{"formula": "C₂₀H₈Cl₄N₂", "sg": "P2₁/c, no. 14", "case": "pressure: 3 GPa", "xc": "r²SCAN+D3(BJ)", "volume per atom [Å^3/atom]": 10.1, "experiment": "C20H8Cl4N2 (P21/c) at ambient pressure: volume 11.88 Å³/atom (150 K, diffraction)"}
{"formula": "Hf₂Ge", "sg": "I4/mcm, no. 140", "xc": "HSE06", "volume per atom [Å^3/atom]": 19.3}
{"formula": "CsRb2MnO4", "sg": "I-4", "xc": "PBEsol", "volume per atom [Å^3/atom]": 22.8}
{"formula": "Ca₃Cu₇MgZn", "sg": "R3̄m, no. 166", "case": "R3̄m chemical order, 100% hetero-pairs", "xc": "PBEsol", "volume per atom [Å^3/atom]": 16.5}
{"formula": "L10 NiFe", "xc": "PET-OMat-S (machine-learned potential)", "remark": "not the ground state", "volume per atom [Å^3/atom]": 11.2, "experiment": "volume 11.49 Å³/atom (diffraction)"}
{"formula": "SnSi₄Ge₄C", "sg": "Cm, no. 8", "case": "biaxial ε∥ = +1.5%, (100) plane", "xc": "r2SCAN", "volume per atom [Å^3/atom]": 20.4}
{"formula": "CaCuAs", "sg": "I41md", "xc": "PET-MAD-S 1.6 (machine-learned potential)", "volume per atom [Å^3/atom]": 20.2}
{"formula": "FePdS₂", "sg": "P6̄m2, no. 187", "xc": "PBEsol", "volume per atom [Å^3/atom]": 14.7}